First-principles data

Formula; Symmetry; Case; Functional; Remark; Result; measured
1T-platinum disulfide; -; lattice fixed to that of PtSe₂; PBE+D3(BJ); without LO-TO splitting; maximum zone-center phonon frequency (no LO-TO splitting) 302 cm^-1; PtS2 (P-3m1): highest zone-centre phonon = 343 cm⁻¹ (film, Raman)
Na₂Br₃; R3̄c, rhombohedral; -; r2SCAN; -; formation energy per atom -1.32 eV per atom; -
Zn4TeSe3; P-43m; at 2 GPa; r2SCAN+D3(BJ); -; conduction-band effective mass 0.14 mₑ; -
CdSnO₂; Cm, monoclinic; Cm atomic arrangement with 100% mixed pairs; MACE-MPA-0 (machine-learned potential); -; formation energy per atom -1.33 eV per atom; -
CrNaK₃Cl₆; R3̄m, rhombohedral; at 4 GPa; LDA; -; "average DOS within approximately ±0.4 eV of the Fermi level 0.205 states/eV per atom; spin polarization P close to the Fermi level 100 %; highest spin magnetic moment among all atomic sites 3.920 Bohr magnetons"; -
TiAsCl; P3m1, trigonal; +1% biaxial strain in (0001), no Poisson relaxation; LDA; -; "strain energy Es 1.739 meV per atom; mean in-plane stress (negative in compression) 1.394 GPa"; -
AlNbB₄; Pmmm, orthorhombic; +2.4% biaxial strain parallel to (100); PBE; -; V/N 9.2 Å^3/atom; -
boron nitride; P6₃/mmc, hexagonal; -; PBEsol; -; "mass per unit volume 3.853 g/cm3; average nearest-neighbour interatomic distance 1.749 Å; cell length a 2.484 Å; c 4.004 Å; minimum B–neighbor distance d_min 1.749 Å"; BN (c-BN, diamond-like, F-43m): density = 3.43 g/cm³